HISS gives TaGeSe2 [P-6m2] a theoretical energy gap of 0.00 eV. hybrid DFT (HSE06) gives GaBP2 [P3m1] (+3% biaxial strain in the (0001) plane) a theoretical energy gap of 0.97 eV. mBEEF gives potassium strontium iridium hydride (KSrIrH6) [F-43m] a theoretical energy gap of 3.72 eV. hybrid DFT (HSE06) predicts that strontium nitride [R-3c] has a theoretical energy gap of 0.97 eV. DFT (r2SCAN) predicts that B2GaInP3Sb [Cm] (constrained to the InGaB2As3Sb lattice) has a theoretical energy gap of 0.00 eV. DD-RSH-CAM gives cesium rubidium scandium fluoride (Cs2RbScF6) [Fm-3m] a theoretical energy gap of 12.79 eV. hybrid DFT (HSE06) gives scandium aluminum gallium nitride (ScAl2GaN4) [Pmm2] (constrained to the YAl2GaN4 lattice) a theoretical energy gap of 3.75 eV. hybrid DFT (HSE06) gives barium triselenide [P-42_1m] (pressure: 0.5 GPa) a theoretical energy gap of 1.94 eV. Measurements on BaSe3 (P-421m) at ambient pressure find a band gap of 1.6 eV (powder, optical absorption edge). HISS gives Ba2CaNa3P2Sb [Amm2] a theoretical energy gap of 1.80 eV. LDA (VWN) predicts that B2 MgTl [Pm-3m] has a theoretical energy gap of 0.00 eV. In experiments on it, the band gap is 0 eV (a metal, no gap). r2SCAN+rVV10 predicts that lutetium gallium aluminum nitride (Lu3GaAlN5) [I4mm] has a theoretical energy gap of 0.44 eV. HSEsol gives titania [P-3m1] a theoretical energy gap of 4.08 eV. In the lab, TiO2 (phase not stated) shows a band gap of 3.0 eV (bulk). PBE0-1/3 predicts that 10H-silicon carbide [P3m1] (+1% strain along the [0001] axis, no transverse cell relaxation) has a theoretical energy gap of 4.21 eV. When unstrained SiC (6-layer polytype, P63mc) is measured, the band gap is 3.02 eV (optical). DFT (PBEsol) predicts that strontium magnesium sulfide (SrMg3S4) [P4/mmm] has a theoretical energy gap of 2.20 eV. hybrid DFT (HSE06) predicts that NaGaO2 [R-3m] (+2% biaxial strain in the (0001) plane) has a theoretical energy gap of 4.72 eV. DFT (PBEsol) gives Ge2H6KNa [Pm] a theoretical energy gap of 2.13 eV.